## tetragonal Lu₂Zn₂AsSbO₂ (space group P4mm)
DFT-PBEsol results
incompressibility: 81 GPa

## trigonal SrMgCu₂Zn₂ (space group P-3m1)
DFT-r2SCAN results
mean density of states in a window of roughly ±0.2 eV centred on EF: 0.444 states/eV per atom
isotropically averaged Drude plasma energy: 5.970 eV
ωp (basal plane): 6.880 eV
intraband plasma energy for polarisation parallel to the c axis: 3.502 eV
ρ × λ (directional average): 12.03 10⁻¹⁶ Ω m²
ab-plane ρ × λ: 9.401 10⁻¹⁶ Ω m²

## tetragonal FePd₂Cu (space group P4/mmm), -0.75% uniaxial strain along [001]
HISS results
remark: doubtful: it relaxed to a cell whose proportions differ from the given one's by over 8%
mean density of states in a window of roughly ±0.2 eV centred on EF: 0.204 states/eV per atom
spin polarisation in the vicinity of the Fermi level: -13.05 %
largest local magnetic moment (spin contribution): 3.636 μB
uniaxial stress (tension positive): 2.664 GPa

## tetragonal HfTiNbCu (space group P4mm), on the lattice of HfTiNbAu
PBEsol+SOC results
mean density of states in a window of roughly ±0.2 eV centred on EF: 1.243 states/eV per atom
mean Fermi speed: 3.027 10⁵ m/s

## trigonal HfZrSe₃Te (space group P3m1)
rev-vdW-DF2 results
remark: without LO-TO splitting
top zone-centre optical mode: 247 cm^-1

## orthorhombic BaSc₂Zn₂ (space group Cmmm)
PET-OMat-S (machine-learned potential) results
lowest optical phonon frequency at Γ (imaginary shown as negative): 20.29 cm^-1

## rhombohedral zirconium(IV) sulfide (space group R-3m), at 1.5 GPa
rev-vdW-DF2 results
lowest optical phonon frequency at Γ (imaginary shown as negative): 154.1 cm^-1

## tetragonal K₂AuCl₄ (space group P4/mmm)
MACE-MPA-0 (machine-learned potential) results
formation energy: -1.38 eV per atom

## tetragonal Rb₂GeF₄Br₂ (space group I4/mmm), +0.75% biaxial strain in the (100) plane
DFT-r2SCAN results
E_strained − E_unstrained: 0.295 meV per atom
average in-plane stress (tensile positive): 0.250 GPa

## trigonal Cd₄HgZnSe₆ (space group P3m1)
MACE-MPA-0 (machine-learned potential) results
incompressibility: 41 GPa

## orthorhombic Sr₃PdAs₄ (space group Immm)
HSE12s results
Voigt–Reuss–Hill shear modulus: 21.56 GPa
VRH Young's modulus: 57.06 GPa
Voigt-Reuss-Hill Poisson ratio ν_VRH: 0.323
longitudinal sound velocity vl (polycrystalline): 4.025 km/s
transverse sound velocity vt of the polycrystalline aggregate: 2.057 km/s
elastic-constant Debye temperature TD: 228.0 K

## trigonal Cd₆S₃Se₂Te (space group P3m1)
MACE-MPA-0 (machine-learned potential) results
C44: 12.04 GPa
Voigt-Reuss-Hill Poisson ratio ν_VRH: 0.354
longitudinal sound velocity vl (polycrystalline): 3.471 km/s
transverse sound velocity vt of the polycrystalline aggregate: 1.651 km/s
elastic-constant Debye temperature TD: 179.3 K

## orthorhombic TiFeO₃ (space group Amm2)
PBEsol+DMFT results
calculated bandgap energy: 1.35 eV

## hexagonal Ti₄In₃ (space group P6/mmm)
WC results
mean density of states in a window of roughly ±0.2 eV centred on EF: 0.575 states/eV per atom

## monoclinic BaYBS₄ (space group C2/m), on the lattice of BaBiBS4
DD-RSH-CAM+SOC results
calculated lowest direct bandgap: 3.372 eV

## Rb2NaLiZn2Se4 (space group C222)
evGW0@PBEsol results
calculated bandgap energy: 2.90 eV

## Hf2InC MAX phase (space group P63/mmc)
TPSS results
cell volume per atom: 17.5 A^3/atom

## BaZrF6 (space group Cmme), +3% biaxial strain in the (001) plane
DFT-PBEsol results
cell volume per atom: 15.2 A^3/atom
lab value: unstrained BaZrF6 (Cmme): volume 15.02 Å³/atom (293 K, diffraction)

## Hf2Zr2As (space group P-3m1)
SevenNet-l3i5 (machine-learned potential) results
formation energy: -0.27 eV per atom

## tetragonal Ti₂MoNi (space group P4/mmm)
EAM (force field) results
Voigt–Reuss–Hill shear modulus: 59.97 GPa
VRH Young's modulus: 157.3 GPa
C11: 199.7 GPa
C12: 112.6 GPa
C13: 117.7 GPa
C33: 165.0 GPa

## triclinic silver(II) sulfate (space group P-1), +3% biaxial strain in the (010) plane, other dimensions held
TM results
mean density of states in a window of roughly ±0.4 eV centred on EF: 0.319 states/eV per atom

## K6Au4BrCl (space group I4/mmm)
DFT-HSE06 results
calculated lowest direct bandgap: 0.943 eV
orientationally averaged effective hole mass (harmonic average): 0.240 mₑ
Voigt–Reuss–Hill shear modulus: 8.40 GPa
VRH Young's modulus: 21.30 GPa
C11: 25.83 GPa
C12: 11.34 GPa

## monoclinic K₄AuHCl₂ (space group P2/m)
DFT-r2SCAN results
effective mass of electrons: 0.55 mₑ

## orthorhombic YCo₂P₂ (space group Fmmm)
PBEsol+SOC results
calculated bandgap energy: 0.00 eV

## hexagonal K₄Na₂AsBi (space group P-6m2)
SevenNet-l3i5 (machine-learned potential) results
incompressibility: 13 GPa

## TiMnNiAl (space group F-43m)
DFT-PBEsol results
formation energy: -0.45 eV per atom

## orthorhombic Al₂B₃As₃Sb₂ (space group Imm2), at 16 GPa
r²SCAN+D4 results
remark: doubtful: the result may owe much to the strain of another method's geometry
mean density of states in a window of roughly ±0.2 eV centred on EF: 0.173 states/eV per atom

## B2Al3P2As3 (space group R3m)
rSCAN results
formation energy: -0.27 eV per atom

## LaFeF6 (space group Fm-3m), -1.6% biaxial strain in the (110) plane
PET-OMat-S (machine-learned potential) results
lowest optical phonon frequency at Γ (imaginary shown as negative): -53.18 cm^-1

## BaMgZrSe4 (space group P4/nbm), +2.4% biaxial strain in the (001) plane
r²SCAN+SOC results
E_strained − E_unstrained: 5.739 meV per atom
average in-plane stress (tensile positive): 1.126 GPa

## SnGeMo2O8 (space group Imm2)
DFT-r2SCAN results
remark: not the ground state
cell volume per atom: 11.1 A^3/atom

## wolframite-type InVO4 (space group P2/c), +1.5% biaxial strain in the (001) plane
DFT-r2SCAN results
E_strained − E_unstrained: 4.183 meV per atom
average in-plane stress (tensile positive): 3.965 GPa